{"formula": "triclinic C15O48SiTi8", "sg": "P1", "xc": "r²SCANh", "calculated band gap [eV]": 3.38}
{"formula": "monoclinic B7Fe8Li16MnO32", "sg": "C2", "xc": "HSE06", "calculated band gap [eV]": 2.54}
{"formula": "YAlSe3", "sg": "Cmc21", "xc": "HSE06", "calculated band gap [eV]": 2.67}
{"formula": "β-FeP4", "lab value": "FeP4 (monoclinic, P21/c): band gap = 0.32 eV (300 K, thermal gap, twice the resistivity activation energy, resistivity vs temperature)", "xc": "HSE06", "calculated band gap [eV]": 1.73}
{"formula": "MgHfO3", "sg": "R3c", "xc": "r²SCAN+rVV10", "calculated band gap [eV]": 5.90}
{"formula": "trirutile-type MgO6Ta2", "lab value": "band gap = 4.28 eV (absorption edge in optical transmission)", "xc": "DD-RSH-CAM with spin-orbit coupling", "calculated band gap [eV]": 5.55}
{"formula": "trigonal gallium aluminum oxide Ga4Al2O9", "sg": "P-3c1", "xc": "r2SCAN", "calculated band gap [eV]": 4.41}
{"formula": "monoclinic ClHoO3Ti", "sg": "C2/m", "xc": "HSE06", "remark": "4f levels left out", "calculated band gap [eV]": 4.90}
{"formula": "rhombohedral BCa2F12N", "sg": "R-3m", "case": "spin-restricted", "xc": "r²SCAN0", "calculated band gap [eV]": 3.98}
{"formula": "orthorhombic calcium molybdenum oxide CaMoO3", "sg": "Pnma", "xc": "PBEsol", "calculated band gap [eV]": 0.00}
{"formula": "chalcopyrite AgInTe2", "lab value": "band gap = 1.0 eV", "xc": "G0W0 with spin-orbit coupling", "calculated band gap [eV]": 0.82}
{"formula": "monoclinic C2Li2O4", "sg": "P21/c", "xc": "HSE06", "calculated band gap [eV]": 5.10}
{"formula": "orthorhombic hafnium zirconium nitride HfZr2N4", "sg": "Pnma", "xc": "HSE06", "calculated band gap [eV]": 0.53}
{"formula": "Ce2Nd2O7", "sg": "Fd-3m", "xc": "HSE06", "remark": "4f levels left out", "calculated band gap [eV]": 3.85}
{"formula": "orthorhombic ZrVMo intermetallic", "sg": "Imma", "xc": "r2SCAN", "calculated band gap [eV]": 0.00}
{"formula": "monoclinic Bi2O10Se3", "sg": "C2/c", "xc": "HSE06", "calculated band gap [eV]": 5.10}
{"formula": "monoclinic copper niobium oxide CuNbO3", "sg": "C2/m", "lab value": "band gap = 1.89 eV (powder, diffuse reflectance)", "xc": "HSE06", "calculated band gap [eV]": 2.24}
{"formula": "orthorhombic calcium indium selenide CaIn2Se4", "sg": "Cccm", "xc": "G0W0 with spin-orbit coupling", "calculated band gap [eV]": 2.79}
{"formula": "cubic zirconium indium antimonide ZrIn31Sb32", "sg": "P-43m", "xc": "r²SCAN+rVV10", "calculated band gap [eV]": 0.00}
{"formula": "cubic strontium magnesium oxide SrMg3O4", "sg": "Pm-3m", "xc": "r2SCAN", "calculated band gap [eV]": 2.88}
{"formula": "monoclinic In7S48Sb24Tl", "sg": "Cm", "xc": "HSE06+D3", "calculated band gap [eV]": 1.89}
{"formula": "BiCuSe2", "sg": "Pnma", "xc": "HSE06", "calculated band gap [eV]": 1.00}
{"formula": "orthorhombic SeSi", "sg": "Cmc21", "xc": "HSE06", "calculated band gap [eV]": 1.03}
{"formula": "monoclinic silver magnesium gallium telluride AgMgGaTe3", "sg": "Cc", "xc": "DD-RSH-CAM with spin-orbit coupling", "calculated band gap [eV]": 1.86}
{"formula": "tetragonal lithium silver gallium telluride LiAgGa2Te4", "sg": "I-4", "xc": "HSE06", "calculated band gap [eV]": 1.98}
{"formula": "cubic zinc scandium oxide ZnSc2O4", "sg": "Fd-3m", "xc": "r2SCAN", "calculated band gap [eV]": 3.66}
{"formula": "BaP8", "sg": "P-1", "xc": "HSE06", "calculated band gap [eV]": 1.38}
{"formula": "orthorhombic silver cadmium indium sulfide AgCd2InS4", "sg": "Pmn21", "xc": "DD-r²SCANH with spin-orbit coupling", "calculated band gap [eV]": 2.30}
{"formula": "Pr3Re2O10", "sg": "C2/m", "xc": "HSE06", "remark": "4f levels left out", "calculated band gap [eV]": 1.26}
{"formula": "monoclinic lanthanum indium aluminum oxide La24In7AlO48", "sg": "Cm", "xc": "r²SCANh", "calculated band gap [eV]": 4.22}
{"formula": "monoclinic CdC2N2H10Cl4", "sg": "P21/c", "xc": "HSE06", "calculated band gap [eV]": 4.75}
{"formula": "rhombohedral lanthanum silver scandium oxide La7Ag8ScO16", "sg": "R-3m", "xc": "B3LYP", "calculated band gap [eV]": 4.35}